DFT results

When CaAl2HfO6 [R32, no. 155] is calculated with PBEsol, the volume is 9.8 Å³ per atom.

We ran PBE on RuCoNiSi6 [P3m1, no. 156] (-2.25% axial strain in the [0001] direction) and found that its volume is 13.6 Å³ per atom.

When Sn [P6_3/mmc, no. 194] (-0.8% biaxial strain parallel to (11-20)) is calculated with GFN1-xTB (tight binding), the volume is 34.2 Å³ per atom. Measurements on unstrained Sn (I41/amd) find a volume of 27.05 Å³/atom (diffraction).

We ran PBE+D4 on Sb2OTe2 [P4/nmm, no. 129] and found that its volume is 26.2 Å³ per atom.

When TiC [P3m1, no. 156] is calculated with PET-MAD-S 1.6 (machine-learned potential), the volume is 11.3 Å³ per atom. Experiment gives TiC (Fm-3m) a volume of 10.13 Å³/atom (diffraction).

When ordered W0.5Mo0.5Co3 [P-6m2, no. 187] (under 20 GPa) is calculated with EAM (force field), the volume is 11.1 Å³ per atom.

We ran PET-OMAD-S (machine-learned potential) on ordered GeS0.2Se0.4Te0.4 [Cm, no. 8] (-1.5% biaxial strain parallel to (001)) and found that its volume is 22.9 Å³ per atom.

We ran PBEsol on rock salt NaF [Fm-3m, no. 225] (+1.5% biaxial strain parallel to (111)) and found that its volume is 12.6 Å³ per atom. In experiments on unstrained NaF (Fm-3m), the volume is 12.49 Å³/atom (341 K, diffraction).

We ran rev-vdW-DF2 on ordered WHfS1.5Te2.5 [Pm, no. 6] and found that its volume is 24.1 Å³ per atom.

We ran SevenNet-l3i5 (machine-learned potential) on TiNbO4 [P-4m2, no. 115] and found that its volume is 10.6 Å³ per atom.

When Cu2AsCl [P-6m2, no. 187] (under 2 GPa) is calculated with LDA, the volume is 17.6 Å³ per atom.

When CsCoHfO4 [Imm2, no. 44] is calculated with PBE+U, the volume is 21.5 Å³ per atom.

When GdCu6Al6 [Immm, no. 71] is calculated with PBE+U, the volume is 14.8 Å³ per atom.

We ran MACE-MPA-0 (machine-learned potential) on ordered Ba0.5Ca0.5RuO3 [Imm2, no. 44] and found that its volume is 12.7 Å³ per atom.

We ran optB88-vdW on BN [P6_3/mmc, no. 194] (+2.4% biaxial strain parallel to (0001)) and found that its volume is 9.4 Å³ per atom. Experimentally, unstrained BN (P63/mmc) has a volume of 9.04 Å³/atom (diffraction).

When rock salt ScN [Fm-3m, no. 225] is calculated with r2SCAN+SOC, the volume is 11.4 Å³ per atom. Measurements on it find a volume of 11.39 Å³/atom (diffraction).

We ran PET-OMAD-S (machine-learned potential) on emplectite (CuBiS2) (+1.5% axial strain in the [100] direction) and found that its volume is 21.3 Å³ per atom. Measurements on unstrained CuBiS2 (Pnma) find a volume of 21.85 Å³/atom (diffraction).

When ordered Hf0.25Zr0.5Ti0.25N [Pmm2, no. 25] (+1% axial strain in the [100] direction) is calculated with PBE, the volume is 11.5 Å³ per atom.

When Er3Co3Bi4 [I-43d] is calculated with PBE, the volume is 22.6 Å³ per atom.

When IrSnO4 [Cmmm, no. 65] (+3% biaxial strain parallel to (100)) is calculated with PBE, the volume is 12.5 Å³ per atom.

We ran PBEsol on TiPdSi2 [Pmc2_1, no. 26] and found that its volume is 14.5 Å³ per atom.

When FeNiBP [Pm, no. 6] (under 6 GPa) is calculated with PBE, the volume is 9.6 Å³ per atom.

We ran PBEsol on NaCl-type ZrAs and found that its volume is 19.7 Å³ per atom. Measurements on ZrAs (P63/mmc) find a volume of 20.16 Å³/atom (diffraction).

When Nb3WC2 [Cm] (+0.5% uniaxial strain along [001]) is calculated with PBEsol, the volume is 13.4 Å³ per atom.

When chalcopyrite AgInS2 [I-42d] (-2% biaxial strain in the (110) plane) is calculated with SevenNet-l3i5 (machine-learned potential), the volume is 24.8 Å³ per atom. In the lab, unstrained AgInS2 (I-42d) shows a volume of 24.16 Å³/atom (diffraction).

When Cd2Mn3O5 [I4/mmm] is calculated with MACE-MPA-0 (machine-learned potential), the volume is 12.5 Å³ per atom.

We ran PBE on w-AlN and found that its volume is 10.7 Å³ per atom. When it is measured, the volume is 10.43 Å³/atom (diffraction).

We ran r2SCAN on LuTe2 [P4/nmm] and found that its volume is 28.2 Å³ per atom.

When ordered In0.5Al0.5P0.5As0.5 [Pmm2, no. 25] (+1% axial strain in the [100] direction) is calculated with PBEsol, the volume is 24.1 Å³ per atom.

We ran PET-OMAD-S (machine-learned potential) on Ge3Si13 [Cm] (-1.6% biaxial strain in the (001) plane) and found that its volume is 20.1 Å³ per atom.

We ran PBEsol+U on α-Ga2O3 [R-3c, no. 167] and found that its volume is 9.7 Å³ per atom. As measured, Ga2O3 (C2/m) has a volume of 10.44 Å³/atom (273 K, diffraction).

We ran r2SCAN on K3MoF6 [Fm-3m, no. 225] and found that its volume is 18.2 Å³ per atom.